DFT (PBEsol) predicts that ε-SnAg3 (+2% biaxial strain in the (001) plane) has a volume of 18.5 Å³/atom. In the lab, unstrained SnAg3 (Pmmn) shows a volume of 18.49 Å³/atom (diffraction).
r2SCAN meta-GGA predicts that ordered In0.5Ga0.5Sb (space group P-4m2) (4 + 4 superlattice) has a volume of 31.9 Å³/atom.
HSE06 hybrid DFT predicts that AlNiCuMg (space group F-43m) has a volume of 13.4 Å³/atom.
PET-OMAD-S (machine-learned potential) predicts that ordered Ba0.5Sr2.5SiO5 (space group Fmm2) (-1.2% biaxial strain in the (001) plane) has a volume of 14.3 Å³/atom.
r²SCAN+D3(BJ) gives AlTe (space group R3m) a volume of 31.2 Å³/atom.
MS-PBEl predicts that B2PSb (space group R3m) has a volume of 14.9 Å³/atom.
vdW-DF2 gives ScLu3S8 (space group P1) a volume of 22.8 Å³/atom.
HSE06 hybrid DFT predicts that ordered Mg0.75Zn0.25Se0.25Te0.75 (space group Cm) (+1.5% biaxial strain in the (100) plane) has a volume of 31.3 Å³/atom.
HSE06 hybrid DFT predicts that GaAl2SrSi (space group I4mm) has a volume of 20.6 Å³/atom.
SevenNet-0 (machine-learned potential) gives GaHf2Sb3 (space group P-4m2) (at 3 GPa) a volume of 21.8 Å³/atom.
SevenNet-0 (machine-learned potential) predicts that CuPdLa2Ge2 (space group P-6m2) (+1.6% uniaxial strain along [1-100]) has a volume of 22.7 Å³/atom.
DFT (PBEsol) predicts that AlPdNiMg (space group I4/mmm) has a volume of 13.9 Å³/atom.
HSE06 hybrid DFT predicts that SnZnAg2S4 (space group I-42m) has a volume of 23.2 Å³/atom.
r2SCAN meta-GGA predicts that Sr2ZnAl (space group R3m) has a volume of 36.0 Å³/atom.
rVV10 gives C2F6O3 (space group P-1) (at 4.5 GPa) a volume of 10.0 Å³/atom. When C2F6O3 (P-1) at ambient pressure is measured, the volume is 12.73 Å³/atom (diffraction).
rev-vdW-DF2 gives Sn2Te3 (space group C2/m) a volume of 31.9 Å³/atom.
r2SCAN meta-GGA gives RuNi3Nb8 (space group C2/m) (-1% biaxial strain in the (001) plane) a volume of 15.6 Å³/atom.
vdW-DF2 predicts that SnCu2Br6 (space group R-3) (at 8 GPa) has a volume of 23.7 Å³/atom.
MACE-MPA-0 (machine-learned potential) predicts that ordered ZnS0.5Te0.5 (space group P3m1) (+1% uniaxial strain along [11-20]) has a volume of 25.1 Å³/atom.
SevenNet-0 (machine-learned potential) gives ordered PbSi0.25Ge0.75 (space group P3m1) (-1.5% biaxial strain in the (10-10) plane) a volume of 33.5 Å³/atom.
SevenNet-0+D3(BJ) (machine-learned potential) predicts that C4S6 (space group P2_1/c) has a volume of 17.7 Å³/atom. When C4S6 (P21/c) is measured, the volume is 19.03 Å³/atom (293 K, diffraction).
HSE06+D3 predicts that NO2 (space group P-1) (at 8 GPa) has a volume of 9.9 Å³/atom. In experiments on NO2 (P21/c) at ambient pressure, the volume is 13.54 Å³/atom (228 K, diffraction).
CHGNet 0.3.0 (machine-learned potential) predicts that FeCaF6 (space group R-3) has a volume of 16.3 Å³/atom.
vdW-DF3-opt2 gives TiWGe2 (space group P-6m2) a volume of 15.8 Å³/atom.
DFT-LDA predicts that AgRbSe (space group P4/nmm) has a volume of 25.7 Å³/atom.
MACE-MPA-0 (machine-learned potential) gives HgMn4S2Te3 (space group R3m) (remark: not the ground state) a volume of 29.4 Å³/atom.
HSE06 hybrid DFT gives SnSTe (space group I212121) a volume of 35.9 Å³/atom.
AM05 predicts that ordered Al0.5Ga1.5CO (space group Fmm2) has a volume of 11.9 Å³/atom.
SevenNet-l3i5+D3(BJ) (machine-learned potential) gives CuScSTe (space group C2/m) a volume of 20.7 Å³/atom.
rVV10 gives InAsS3 (space group C2/m) a volume of 23.5 Å³/atom.
DFT (PBEsol) predicts that In2Pt3Sr (space group P6/mmm) has a volume of 20.5 Å³/atom.
r2SCAN meta-GGA gives Ca4PSbBr2 (space group P2/m) a volume of 29.6 Å³/atom.